Computed values

Crystal & Symmetry & Case & Functional & Remark & Result & measured \\
\hline
CdIn$_{2}$Se$_{2}$Te$_{2}$ & C2 & - & DFT (LDA) & - & hole effective mass (harmonic mean over directions) 0.129 mₑ & - \\
HfZr$_{3}$O$_{8}$ & Pmm2 & [010] axis strained uniaxially by -0.8% & MACE-MPA-0 (machine-learned potential) & - & average volume per atom 11.6 Å³/atom & - \\
GeSiO$_{4}$ & Fmmm & P = 8 GPa & rigid-ion Morse (force field) & - & average volume per atom 18.3 Å³/atom & - \\
full-Heusler Co$_{2}$FeAl & - & cell parameters taken from Co$_{2}$FeSi & WC & doubtful & density of electronic states g(E) within roughly 0.2 eV on either side of the Fermi level 0.280 states/eV per atom; spin polarisation near the Fermi level 54.69 % & - \\
Cd$_{2}$SeS & P-4m2 & - & GW (G0W0@LDA) & - & theoretical direct band gap 1.322 eV & - \\
K2SnCl6 & P21/c & - & DFT (r2SCAN) & - & E$_{f}$ -1.71 eV atom⁻¹ & K2SnCl6 (Fm-3m): formation enthalpy -1518 kJ/mol (single crystal, 298 K) \\
HfZrGe2O8 & P2 & +0.5% biaxial strain in the (100) plane & DFT (r2SCAN) & - & average volume per atom 12.2 Å³/atom & - \\
InGa$_{5}$N$_{6}$ & P3m1 & +1.5% biaxial strain parallel to (0001) & PET-OMat-S (machine-learned potential) & - & energy difference ΔE with respect to the unstrained lattice 5.814 meV atom⁻¹; mean in-plane stress σ$_{∥}$ (positive = tensile) 4.794 GPa & - \\
TaNbAl10 & P312 & - & DFT-PBE & - & unit-cell parameter a 5.011 Å; cell parameter along the c axis 9.033 Å; D$_{calc}$ 4.596 g cm⁻³; average nearest-neighbor distance ⟨d$_{NN}$⟩ 2.806 Å; shortest center-to-vertex distance in the Al coordination polyhedron 2.803 Å; distance from Al to its farthest first-shell neighbor 2.926 Å & - \\
SnGeSiSe$_{6}$ & P2 & - & SevenNet-0 (machine-learned potential) & without LO-TO splitting & highest optical phonon frequency at Γ 472 cm⁻¹ & - \\
TaNO & C2/m & +0.8% uniaxial strain along [001] & DFT-PBEsol & - & unit-cell parameter a 13.04 Å; cell parameter along the b axis 3.861 Å; cell parameter along the c axis 6.752 Å; D$_{calc}$ 8.673 g cm⁻³; average nearest-neighbor distance ⟨d$_{NN}$⟩ 1.949 Å; shortest center-to-vertex distance in the N coordination polyhedron 1.916 Å & TaNO (C2/m): a = 12.931, b = 3.874, c = 6.698 Å (powder X-ray diffraction, on the paper's own axes) \\
rutile nickel difluoride & P4$_{2}$/mnm & +2.4% biaxial strain parallel to (001) & PET-OMat-S (machine-learned potential) & - & average volume per atom 11.8 Å³/atom & unstrained NiF2 (P42/mnm): volume 11.11 Å³/atom (diffraction) \\